| Formula | Symmetry | System | Functional | Remark | Result | experiment |
|---|---|---|---|---|---|---|
| Ca₂ScNbO₆ | P4/mmm | - | HSEsol | - | calculated E_g 2.49 eV | - |
| MoReTe4 | P-6m2 | at 8 GPa | rev-vdW-DF2 | - | volume strain ε_V -13.93 % | - |
| ordered InGa₀.₅Al₀.₅O₃ | R3 | - | PW91 | - | harmonic mean of the directional hole effective masses 1.927 m_e | - |
| SnCdTe₂ | - | 2D sheet | HSE06@PBE | - | calculated minimum direct band gap 1.883 eV | - |
| AgIn₃ | Immm | - | LDA | - | density of states within about 0.2 eV of the Fermi energy 0.377 states/eV per atom | - |
| RuCo | R-3m | - | vdW-DF2 | not the ground state | net magnetization 0.56 Bohr magnetons per atom | - |
| ordered Mg₀.₅Zn₀.₅Se | P3m1 | - | PBEsol+D3(BJ) | without LO-TO splitting | highest optical phonon frequency at Γ 313 cm⁻¹ | - |
| SrZnF₄ | P4/mmm | - | PBE | - | mean atomic volume 13.8 A^3/atom | SrZnF4 (I41/a): volume = 14.42 Å³/atom (diffraction) |
| Ca₂NH | P-3m1 | -3% uniaxial strain along [0001], other dimensions held | GW (G0W0@PBE) | - | calculated E_g 2.29 eV | - |
| ZnHfO3 | R3c | - | PBE | - | wavenumber of the lowest-lying optical phonon at the Brillouin zone centre (negative if imaginary) 63.14 cm⁻¹ | - |
| cubic perovskite CsCaCl3 | Pm-3m | +1.5% biaxial strain in the (110) plane | PBE | - | mean atomic volume 33.3 A^3/atom | - |
| HfNbCr₂Mo₄ | P4/mmm | +2% uniaxial strain along [001], other dimensions held | r2SCAN | - | energy difference ΔE with respect to the unstrained lattice 6.494 meV atom⁻¹; axial stress under uniaxial loading (tensile positive) 6.997 GPa | - |